Simulation summary

1. HfTiN (Cmmm), (100) facet, 6.9 Å thick film: DFT (PBEsol) average DOS within approximately ±0.2 eV of the Fermi level 0.706 states/eV per atom
2. Y2Si3N4O3 melilite, (100) facet, 3.8 Å thick film: LAK (remark: doubtful: it includes the strain energy of another functional's geometry) surface formation energy 2.0 J/m2
3. AlNbO4 (Pbcn), (010) facet, 5.6 Å thick film: DFT (PBE) (remark: doubtful: it includes the strain energy of another functional's geometry) surface formation energy 0.6 J/m2
4. wurtzite ZnS, (10-10) facet, 6.6 Å thick film: HSE06@PBE calculated lowest direct band-gap energy E_dir 3.586 eV [measured: bulk ZnS (2H, P63mc): band gap 3.91 eV (2 K, gap at Gamma)]
5. Ca3Ag3As2P (P-6): WC (remark: doubtful: it includes the strain energy of another functional's geometry) formation energy referenced to the P-62m phases of CaAgP and CaAgAs 0.415 meV atom⁻¹
6. CdHg2Te3 (Imm2), (010) facet, 20.7 Å thick film: DFT (PBE) (remark: doubtful: it includes the strain energy of another functional's geometry) surface formation energy 0.1 J/m2
7. ordered MoSSe0.5Te0.5 (P3m1), neutral V_Te, 24-atom supercell, referenced to the pure elements: MACE-MPA-0+D3(BJ) (machine-learned potential) ΔEf 1.5 eV
8. CoCuO4 (Cmmm), (100) facet, 9.1 Å thick film: DFT (PBEsol) average DOS within approximately ±0.2 eV of the Fermi level 0.771 states/eV per atom, largest on-site spin moment 1.032 Bohr magnetons
9. LaNiSi2 (Cmcm), (001) facet, 8.2 Å thick film: DFT (PBEsol) vacuum work function 3.9 eV
10. LiNiVO4 (Cmcm), Pb_Li, on 1 of 4 sublattice sites: DFT (PBE) net magnetic moment of the simulation cell (spin only) 6.999 Bohr magnetons, largest on-site spin moment 1.447 Bohr magnetons
11. TiCoNiSi6 (P3m1), Cu substituting for Co, 1 in 4: DFT (r2SCAN) (remark: doubtful: the average over energy may be far from the value at the Fermi level itself, and can even change the other way) average DOS within approximately ±0.4 eV of the Fermi level 0.252 states/eV per atom
12. In5GaAs2P4 (P1): DFT (PBEsol) average distance from In to its 4 nearest neighbors 2.574 Å
13. CoRhAgCu (P1): DFT (LDA) (remark: doubtful: it includes the strain energy of another functional's geometry) formation energy referenced to the Cm phases of Co2AgCu and Rh2AgCu 1.075 meV atom⁻¹
14. GaAlO3 (R-3), (11-20) facet, 4.9 Å thick film: PET-MAD-S 1.6 (machine-learned potential) surface formation energy 1.8 J/m2
15. TiZrO4 (P21/c): B3LYP calculated band gap 4.0 eV [measured: TiZrO4 (alloy, Pbcn): band gap 3.65 eV (diffuse reflectance at room temperature)]
16. alpha-PbO (P4/nmm), sheet, 2 layers: HSE06@PBE calculated lowest direct band-gap energy E_dir 3.197 eV [measured: bulk PbO (P4/nmm): smallest direct gap 2.84 eV (300 K, optical absorption)]
17. CoNiSi2 (Pmc2_1), (010) facet, 17.2 Å thick film: DFT (PBEsol) average DOS within approximately ±0.2 eV of the Fermi level 0.416 states/eV per atom
18. chalcopyrite CuGaSe2 (I-42d), (110) facet, 3.9 Å thick film: DFT (LDA) valence band maximum below the vacuum level 5.8 eV
19. NbMo (Cmmm), (010) facet, 13.6 Å thick film: DFT (LDA) (remark: doubtful: it includes the strain energy of another functional's geometry) surface formation energy 2.8 J/m2
20. orthorhombic MgSiN2 (Pna21), (100) surface, 13.2 Å film: HSE06@PBE calculated lowest direct band-gap energy E_dir 3.655 eV [measured: MgSiN2 (Pna21): smallest direct gap 6.35 eV (film, optical transmittance)]
21. BiTaO4 (I41/amd): DFT (PBEsol) formation energy from the elements -2.1 eV/atom
22. ordered TiGa0.5Al0.5 (Pmmm), (110) facet, 9.2 Å thick film: DFT (PBEsol) average DOS within approximately ±0.2 eV of the Fermi level 1.108 states/eV per atom
23. SnF4 (I4/mmm), nanosheet, 1-layer slab: DFT (LDA) calculated band gap 4.2 eV
24. Mo3SeS5 (Cm), nanosheet, 1-layer slab: PBE+D3(BJ) cleavage energy Ecl 0.5 J/m2